Compound & Space group & Functional & Remark & Result & observed \\
\hline
Tl$_{2}$ZrTe$_{3}$ & P2$_{1}$/m & HSE06 & - & calculated E$_{g}$^dir 0.39 eV; bandgap calculated with spin–orbit coupling (SOC) 0.18 eV & - \\
Ba$_{2}$GeSb$_{2}$ & P2$_{1}$/c & evGW0 & - & calculated bandgap energy 0.87 eV & - \\
MgHg$_{2}$Cd$_{2}$Te$_{5}$ & I-4m2 & HSEsol & - & volume 33.8 A^3/atom & - \\
(10-12) AlZr$_{4}$N$_{3}$ surface & P6$_{3}$/mmc & r²SCAN & - & surface energy σ 1.97 J/m^2 & - \\
Ba2Pt5Ge3 & Ibam & r²SCAN & - & formation energy from the elements -0.77 eV per atom & - \\
Tb$_{4}$Co$_{2}$C$_{3}$ & P2/m & r²SCAN & 4f moments left out & magnetic moment per atom 0.02 μB/atom & - \\
Sc3VO6 & R-3 & r²SCAN & the magnetic order is undecided & largest atom-resolved magnetic moment 1.52 μ_B; magnetization 0.20 T; E(lowest non-FM order) − E(FM) 1 meV per magnetic atom & - \\
pyrochlore lanthanum hafnate & - & the study of doping limits (r2SCAN, against HSE06's band edges) & - & depth of the n-type pinning level below the bottom of the conduction band 0.812 eV; p-type doping limit above the VBM 1.17 eV & - \\
chalcopyrite CuGaSe2 & I-42d & HSE06 & - & calculated E$_{g}$^dir 1.36 eV; bandgap calculated with spin–orbit coupling (SOC) 1.30 eV; mass per unit volume 5.45 g cm⁻³; E$_{hull}$ (compound itself excluded from the hull) -93 meV/atom & band gap = 1.68 eV (bulk), band gap = 1.67 eV (chalcopyrite), density = 5.56 g/cm³ (chalcopyrite) \\
NiAs-type PtSb & - & r²SCAN & - & volume 21.0 A^3/atom & volume = 20.10 Å³/atom (diffraction) \\
(10-11) Pr$_{2}$Co$_{15}$Al$_{2}$ surface & R-3m & r²SCAN & - & surface energy σ 1.77 J/m^2 & - \\
Tm7TiTa8C16 & P-1 & PBEsol & - & formation energy from the elements -0.65 eV per atom & - \\